DFT results

orthorhombic GaAl4As5(1 0 0) surface (space group Imm2, No. 44), film thickness 6.0 Å by PBE+D3 (remark: doubtful: the cell isn't fully relaxed) => ionization potential 5.1 eV
Ge5SiAsP5, point defect V(P)× (site 2 of 5) in a sheet, cell size N_atoms = 36 by DFT (LDA) (remark: doubtful) => work function 5.2 eV
Cu2Bi2Al2S3Cl8 (space group P63/m), Sb substituting for Bi, 1 in 4 by PBE+D3(BJ) => substitution energy 0.4 eV
monoclinic Al3GaPAs2Sb (space group Cm, No. 8) by MACE-MPA-0 (machine-learned potential) => shear modulus (Hill average) 32.19 GPa, Young's modulus (Hill average) 83.95 GPa, highest zone-centre vibration of the computed cell 371.1 cm⁻¹, energy of mixing from Ga4PAs2Sb and Al4PAs2Sb in the Cm structure 2.805 meV/atom
TiRuNiAl (space group P4mm), (110) surface, 6.4 Å film by DFT-r2SCAN (remark: doubtful: it includes the strain energy of another functional's geometry) => surface energy 2.1 J/m2
rhombohedral WTiC2 (space group R-3m, No. 166), point defect V(Ti)×, relative to the pure elements, supercell of 28 atoms by DFT (LDA) (remark: doubtful: it includes the strain energy of another functional's geometry) => formation energy 5.6 eV
ZrPtSi2 (space group Pmn21), (010) surface, 11.5 Å film by DFT-PBEsol => surface energy 2.0 J/m2
monoclinic SnSiGeN4 (space group P2_1/m, No. 11) by DFT-PBEsol => energy of mixing from Si2GeN4 and Sn2GeN4 in the P21/m structure 38.11 meV/atom
monoclinic Mo2SSe3 (space group P2/m, No. 10) by r²SCAN+D3(BJ) => formation energy -0.8 eV/atom
Ta5NbN6 (space group P-62m), (10-10) surface, 4.5 Å film by PET-OMat-S (machine-learned potential) => surface energy 2.8 J/m2
rhombohedral Cd2Zn3S5(11-20) surface (space group R3m, No. 160), film thickness 6.0 Å by DFT-PBE => electron affinity 3.9 eV
ilmenite-type LiNbO3 (space group R-3), (0001) surface, 9.5 Å film by DFT-PBE => theoretical band gap 4.1 eV [experiment: bulk LiNbO3 (R3c): optical gap = 3.72 eV (single crystal, nominally pure, congruent composition (Li-deficient), optical transmission edge)]
hexagonal Fe2SeTe(11-20) surface (space group P-6m2, No. 187), film thickness 3.9 Å by PW91 (remark: doubtful) => work function 4.4 eV
tetragonal Hg3SeTe2(1 0 0) surface (space group I-4m2, No. 119), film thickness 4.5 Å by DFT-PBEsol => surface energy 0.1 J/m2
Cs2SiSe4 (space group P-1), Ga substituting for Si, 1 in 4 by MS2 (remark: doubtful: it includes the strain energy of another functional's geometry) => substitution energy 1.1 eV
θ-Al2Cu (space group I4/mcm), (101) surface, 9.5 Å film by DFT-PBE => surface energy 1.1 J/m2
orthorhombic ZrTiO4(1 0 0) surface (space group Pmma, No. 51), film thickness 5.8 Å by DFT-PBEsol => theoretical smallest direct gap 2.600 eV [experiment: bulk ZrTiO4 (alloy, Pbcn): band gap = 3.65 eV (diffuse reflectance at room temperature)]
R8 Ge (space group R-3), Al substituting for Ge (site 1 of 2), 1 in 32 by DFT-PBE => substitution energy 0.1 eV
tetragonal Si5C (space group I-4m2, No. 119), point defect V(Si)× (site 1 of 3), Si-rich limit, 30-atom supercell by PET-MAD-S 1.6 (machine-learned potential) => formation energy 1.1 eV
VTiTaC3 (space group I4mm) by DFT-PBE => density of states within about 0.2 eV of the Fermi level 0.432 states/eV per atom
InGaSe2 (space group P3m1), sheet, 4 layers by PBEsol+D3 => ionization potential 5.5 eV
Ru2PAs (space group Pmn21), (010) surface, 11.2 Å film by DFT-PBEsol => work function 4.7 eV
CaBe2CS (space group P3m1), (11-20) surface, 3.4 Å film by HSE06@PBE => electron affinity 1.5 eV
rhombohedral ScZnInO4(11-20) surface (space group R3m, No. 160), film thickness 6.9 Å by DFT (LDA) => ionization potential 5.9 eV
cubic In4As3P (space group P-43m, No. 215) by GFN1-xTB (tight binding) => transverse speed of sound in a polycrystal 1.672 km/s, elastic Debye temperature 185.7 K
In4Te3 (space group R-3m), (10-11) surface, 7.4 Å film by DFT-r2SCAN (remark: doubtful) => density of states within about 0.2 eV of the Fermi level 0.247 states/eV per atom
hexagonal MnNiP (space group P-62m, No. 189), point defect V(Ni)×, cell size N_atoms = 27 by DFT-r2SCAN => density of states within about 0.4 eV of the Fermi level 0.582 states/eV per atom, spin polarisation near the Fermi level -24.73 %, net spin moment of the cell 25.1 μB, largest spin moment on one atom 2.999 μB
rock-salt HfN(0 0 1) surface (space group Fm-3m, No. 225), film thickness 4.5 Å by DFT-PBE => mean distance to the nearest neighbour 2.237 Å, distance between the film's outermost nuclei 2.353 Å, shortest distance between two atoms 2.237 Å
rhombohedral PbCdSSe(11-20) surface (space group R3m, No. 160), film thickness 6.3 Å by DFT-PBE => electron affinity 3.7 eV
triclinic In2Ga3As5 (space group P1, No. 1), point defect As(i)×, cell size N_atoms = 30 by DFT-PBEsol => largest shift of a host atom 1.470 Å
Mn2O3 (space group Ia-3), neutral Mn vacancy (site 1 of 2), 40-atom cell, Mn-rich by BLYP (remark: doubtful: it includes the strain energy of another functional's geometry) => formation energy 2.3 eV
InGaAlN3 (space group P3m1), (11-20) surface, 4.9 Å film by HSE06@PBE => ionization potential 6.0 eV